## CsSbP₂O₈ [P3̄], substitutional nitrogen on the oxygen site (N(O)) (4-fold site), 12.5% N doping
r2SCAN results
remark: doubtful
largest spin moment on one atom: 0.604 μB

## Mg₅Se₂Te₃ [C2/m], neutral vacant tellurium site (Va(Te)) (site 2 of 2), simulation box of 40 atoms
mBJ results
largest spin moment on one atom: 0.000 μB

## H₄AsF [P6₃mc], substitutional oxygen on the fluorine site (O(F)), substituted fraction x = 1/6
PBE results
remark: doubtful
largest spin moment on one atom: 0.076 μB

## Fe₂O₃ [R3̄c], (0001) surface, 4.4 Å thin film
HSE06 results
largest spin moment on one atom: 3.502 μB

## MnCrAl₂O₄Cl₄ [Fmm2], 2D slab, 2-layer slab
HSE06 results
largest spin moment on one atom: 3.372 μB

## MgNiO₂ [R3̄m], (112̄0) surface, 7.4 Å thin film
PBE results
largest spin moment on one atom: 1.524 μB

## Mg3CdS4 [R3m], Cu substituting for Cd, under -1.5% of biaxial strain in the (111) plane, 1 in 4
PBEsol+D3 results
largest spin moment on one atom: 0.357 μB

## ScVTe10 [Amm2], sheet, 1 layer
LDA results
largest spin moment on one atom: 0.812 μB

## BaFe₂P₂O₈ [P1̄]
PBE results
largest spin moment on one atom: 3.578 μB
lab value: BaFe2P2O8 (R-3): ordered moment 5 μB (for Fe, powder neutron diffraction)

## R-phase BiFeO₃
r²SCAN+rVV10 results
largest spin moment on one atom: 3.747 μB
lab value: ordered moment 3.7 μB (perovskite, for Fe, neutron diffraction)

## NiGa₂S₄, 2D slab
PBE results
largest spin moment on one atom: 1.293 μB

## Y₂TaNbO₈ [C2], neutral niobium-on-yttrium antisite defect (Nb(Y)) (site 1 of 2), simulation box of 24 atoms
r2SCAN results
remark: doubtful
largest spin moment on one atom: 1.047 μB

## NiClBr [R3m]
PBE+D2 results
largest spin moment on one atom: 1.429 μB

## Ga₃Al₂P₅ [Cm], neutral vacant phosphorus site (Va(P)) (site 2 of 5), simulation box of 30 atoms
r2SCAN results
largest spin moment on one atom: 0.080 μB

## Co3O4 [Fd-3m]
PBEsol results
largest spin moment on one atom: 2.176 μB
lab value: ordered moment 3.25 μB (for Co, 4.2 K, Co2+ site)

## CsVAs₂Te₇ [C2], (100) surface, 15.9 Å thin film
AM05 results
largest spin moment on one atom: 1.749 μB